DFT results

- M'-GdO$_4$Ta, tungsten at the gadolinium position, 1 of 4 replaced: GGA-PBEsol lattice constant a 5.038 Å, b lattice parameter 5.682 Å, unit-cell parameter c 5.263 Å, average distance from the dopant site to its 8 nearest neighbors 2.387 Å, atomic volume change ΔΩ/Ω$_0$ 0.765 %
- tetragonal Ni$_4$Pd (I4/mmm), (110) surface, thickness t = 9.0 Å: HSE (remark: doubtful: the cells may be in different spin or electronic states, so their differences needn't come from the stated change) N(E) within ~0.2 eV of E$_F$ 0.260 states/eV per atom, spin polarization P close to the Fermi level -28.25 %, largest on-site spin moment 1.184 μ_B
- trigonal C$_2$NZr$_3$ (P$\bar{3}$m1): HSE calculated bandgap energy 0.00 eV
- F$_4$NiSr, (010) slab, film thickness ~7 Å, plane indexed on the ordered lattice, Cl replacing the outermost F atoms: HSE IP 8.51 eV
- monoclinic Bi$_3$K$_4$S$_4$SbSe$_4$ (Cm): GGA-PBEsol avg. distance from Bi to its 6 NNs 2.892 Å, avg. distance from Sb to its 6 NNs 2.843 Å
- trigonal Si$_3$Zr$_5$ (P$\bar{3}$1m), germanium at the silicon position, 1 of 18 replaced: r²SCAN N(E) within ~0.4 eV of E$_F$ 0.478 states/eV per atom
- monoclinic O$_9$Pb$_3$SnTi$_2$ (Cm): MACE-MPA-0 (machine-learned potential) mean atomic volume 13.6 Å³/atom
- hexagonal BaSi$_2$ (P6/mmm): r²SCAN mean atomic volume 25.0 Å³/atom; vs expt.: volume = 26.87 Å³/atom (diffraction)
- hexagonal B$_2$V, aluminum at the boron position, 1 of 16 replaced: r²SCAN lattice constant a 3.055 Å, unit-cell parameter c 3.039 Å, average distance from the dopant site to its 3 nearest neighbors 1.936 Å, atomic volume change ΔΩ/Ω$_0$ 5.637 %
- trigonal FeInMn$_7$Nb$_3$ (P3m1): HISS N(E) within ~0.4 eV of E$_F$ 0.450 states/eV per atom
- monoclinic CsGaSe$_2$ (C2), arsenic at the selenium position (6-fold site), 1 of 16 replaced: HSE calculated widest DOS gap near the Fermi level E$_F$ 1.725 eV, calculated E$_{gap}$ (HOMO-LUMO) 1.551 eV, total magnetic moment per cell 1 μ_B, largest on-site spin moment 0.427 μ_B
- gamma-Ba$_4$O$_9$Ta$_2$ (P6$_3$/m), calcium at the tantalum position, 1 of 4 replaced: r²SCAN lattice constant a 6.071 Å, unit-cell parameter c 17.23 Å, average distance from the dopant site to its 3 nearest neighbors 2.284 Å, atomic volume change ΔΩ/Ω$_0$ 3.380 %